| formula | space group | method | result | experiment |
|---|---|---|---|---|
| magnesium peroxide (MgO₂) | Immm | DD-RSH-CAM | calculated band gap 6.8 eV | MgO2 (Pa-3): optical gap 4.41 eV (nanostructure, UV-Vis absorption) |
| HfNb3PdIn | P1 | HSE06 hybrid DFT | energy of formation -0.2 eV/atom | - |
| L11 PtCu | R-3m | rev-vdW-DF2 | density of states within about 0.2 eV of the Fermi level 0.470 states/eV per atom; mean Fermi velocity 6.879 10⁵ m/s | - |
| Ga7NP3As3 | R3m | PET-OMat-S+D3(BJ) (machine-learned potential) | elastic constant C44 37.97 GPa; Poisson's ratio (Hill average) 0.268; Vickers hardness (empirical estimate) 6.363 GPa; longitudinal speed of sound in a polycrystal 5.235 km/s; transverse speed of sound in a polycrystal 2.949 km/s; elastic Debye temperature 359.4 K | - |